Calculated properties

HgInAsSe (R3m); PET-OMat-S (machine-learned potential); ΔE_f -0.2 eV/atom
BaSrCaRuO6 (No. 216); PBEsol+SOC (remark: not the ground state); net magnetic moment μ 0.2 μ_B/atom
AgCuIn2S4 (No. 121), strained +2.25% in shear between [001] and [110]; r2SCAN meta-GGA; calculated min. direct gap 0.326 eV
Sc4RhAg3 (P4/mmm); DFT (PBEsol); ΔE_f -0.5 eV/atom
AgRuNi2C (No. 123), lattice fixed to that of MgRuNi2C; r2SCAN meta-GGA; DOS within ~0.2 eV of E_F 1.011 states/eV per atom; G_H 91.88 GPa; Young's modulus E in the Hill approximation 245.0 GPa; C11 375.8 GPa; C12 189.2 GPa; C13 143.0 GPa
K2PdSe2 (No. 71); AM05 (remark: doubtful: it includes the strain energy of another functional's geometry); ΔE_f -0.9 eV/atom
Pb7SnS6Se2 (No. 12), under biaxial strain of -1.5% in the (100) plane; DFT (PBEsol); average volume per atom 26 A^3/atom
Rh4NiCu5 (No. 156); HISS; calculated bandgap 0.0 eV
ordered RbAl0.5Ga0.5S2 (No. 5); DFT-LDA (remark: doubtful: this method may have relaxed the cell to another structure than the given one); electron band mass 0.36 m0
MnAu4Mg3 (No. 139); r2SCAN meta-GGA (remark: doubtful: it includes the strain energy of another functional's geometry); ΔE_f -0.5 eV/atom
C5FeO5 (No. 15), external pressure of 0.5 GPa; HSE06+D3; electron band mass 3.68 m0
CO2 (P42/mnm), started as P41212; HSE06+D3 (remark: doubtful: two programs disagree under rVV10); average volume per atom 15 A^3/atom [expt.: CO2 (Pa-3): volume 14.82 Å³/atom (150 K, diffraction)]
PtNi3 (No. 139), ferromagnetic order; r2SCAN meta-GGA; cell length a 3.629 angstrom; lattice constant c 7.216 angstrom; density ρ 12.97 g/cm³; average nearest-neighbour interatomic distance 2.559 angstrom
KZnCoH6 (No. 149), external pressure of 5 GPa; r2SCAN meta-GGA; hole effective mass m_h* harmonically averaged over directions 1.385 m0
ordered W0.5Mo0.5Se0.25Te1.75 (No. 156), -1% [1-100] uniaxial strain; rev-vdW-DF2; E(ε) − E(0) 1.040 meV per atom; uniaxial stress (tension positive) -1.314 GPa
ordered SrHgIn0.5Ga2.5 (No. 5); DFT (PBEsol) (remark: without LO-TO splitting); ω_max(Γ) 206 cm⁻¹